Calculated properties

HSE06 predicts that Al2W3N6 (No. 193) has a calculated least direct gap of 1.62 eV. HSE06 predicts that K3Ta2TcO8F (No. 63) has a calculated least direct gap of 2.69 eV. r²SCAN predicts that YInTiO5 (No. 62) has a calculated least direct gap of 3.62 eV. HSE06 predicts that arsenic telluride (As2Te3) (No. 14) has a calculated least direct gap of 1.37 eV. As measured, As2Te3 (P21/c) has a band gap of 1.0 eV. HSE06 predicts that Y2CuO4 (Cmce) has a calculated least direct gap of 3.40 eV, a density of 5.80 g/cm³ and an energy above competing phases of 35 meV/atom. HSE06 gives Fr6Te2S (No. 139) a calculated least direct gap of 2.26 eV. HSE06 gives AlTh2ON3 (I4mm) a calculated least direct gap of 1.44 eV. HSE06 gives Cd5MnO4(OH)7F2 (P3m1) a calculated least direct gap of 2.95 eV and a calculated band gap with spin-orbit coupling of 2.85 eV. r²SCAN+rVV10 gives Y2Te2S (No. 62) a calculated least direct gap of 0.18 eV. HSEsol predicts that double perovskite cesium silver indium bromide has a calculated least direct gap of 1.24 eV, a density of 4.93 g/cm³ and an energy above competing phases of 5 meV/atom. When it is measured, the optical gap is 2.36 eV (powder, diffuse reflectance). r²SCAN+U gives CrTc2O2F7 (No. 15) a calculated least direct gap of 1.12 eV. HSE06 predicts that Ca3CuOsO6 (No. 167) has a calculated least direct gap of 2.14 eV. r²SCAN+rVV10 predicts that Mg4BAsSe4 (Cmc21) (no spin) has a calculated least direct gap of 1.08 eV. r²SCAN+rVV10 gives InSnBSe5 (C2/m) a calculated least direct gap of 0.72 eV. r²SCAN+rVV10 predicts that ZnTi2GeS6 (Pmn21) has a calculated least direct gap of 0.54 eV. HSE06 predicts that Sb2Te3 (Pbcn) has a calculated least direct gap of 0.61 eV. HSE06 gives aluminum antimonate (AlSbO4) (No. 155) a calculated least direct gap of 3.72 eV. HSE06 gives GdRuO4 (Pca21) a calculated least direct gap of 2.10 eV and a calculated band gap with spin-orbit coupling of 1.96 eV. r²SCAN+rVV10 predicts that AgAsSe3 (No. 4) has a calculated least direct gap of 0.80 eV. r²SCAN+rVV10 gives SnGe2O5 (No. 147) a calculated least direct gap of 2.27 eV. r²SCAN predicts that Sr2Cu2O3 (No. 43) has a calculated least direct gap of 2.65 eV. r²SCAN+rVV10 gives Au2WTe4 (No. 121) a calculated least direct gap of 0.59 eV. r²SCAN+U gives pyrochroite Mn(OH)2 (P-3m1) a calculated least direct gap of 2.49 eV. r²SCAN+U+rVV10 gives NiSb2O4 (No. 14) a calculated least direct gap of 2.05 eV.